Simulation summary

crystal; space group; method; calculated energy band gap [eV]; expt.
L12 Fe3Pt; Pm-3m; LAK; 0.0; -
β-InSe; -; evGW0@PBEsol; 1.3; band gap = 1.34 eV (12 K, photoluminescence)